Computed values

At the evGW0@r²SCAN level, NaLiBe2Sb2 (P-3m1) (+3.6% uniaxial strain along [11-20]) shows a computed smallest direct gap of 1.942 eV.
At the HSE06 level, Ge3Si (Pmma, no. 51) shows a computed smallest direct gap of 1.145 eV.
At the HSE06 level, Mg6TiO8 (Fm-3m) (-1.5% uniaxial strain along [001]) shows a computed smallest direct gap of 5.580 eV, an energy relative to the unstrained cell of 1.534 meV/atom and a uniaxial stress, positive in tension of -3.355 GPa.
According to HSE06, GeZr2C3 (P3m1, no. 156) has a computed smallest direct gap of 1.431 eV.
At the GW (G0W0@PBEsol) level, Sn2O3 (C2/m, no. 12) shows a computed smallest direct gap of 2.969 eV.
According to DD-RSH-CAM, YSH (P6_3/mmc, no. 194) has a computed smallest direct gap of 3.000 eV.
According to r²SCAN, CsLiPtF6 (P312, no. 149) has a computed smallest direct gap of 3.359 eV.
In experiments on AlN (F-43m), the smallest direct gap is 5.93 eV (film, spectroscopic ellipsometry). At the HSE06 level, AlN (P4_2/mnm, no. 136) (external pressure of 12 GPa) shows a computed smallest direct gap of 5.609 eV.
According to HSE06, GaSn3C3N (Pm, no. 6) has a computed smallest direct gap of 1.375 eV.
According to RS-DDH, In2GaAl2P5 (I-4m2, no. 119) ([110], [001] shear strain component = +1.5%) has a computed smallest direct gap of 2.183 eV.
According to GGA-PBEsol, InAlPAs (R3m, no. 160) (+3% isotropic strain within the (0001) plane) has a computed smallest direct gap of 0.788 eV.
According to HSE06, Cd4ZnS3Se2 (Imm2) has a computed smallest direct gap of 1.741 eV.
According to optB88-vdW, Ga4C3 (R-3m, no. 166) (+0.8% isotropic strain within the (0001) plane) has a computed smallest direct gap of 1.067 eV.
At the HISS level, MgCdSn2P4 (I-4) shows a computed smallest direct gap of 2.057 eV.
According to LDA, Cu2GaBTe4 (I-4, no. 82) (+0.5% strain applied along the [100] axis) has a computed smallest direct gap of 0.767 eV.
At the HSE06 level, Sr4GeS5 (I4, no. 79) shows a computed smallest direct gap of 3.534 eV.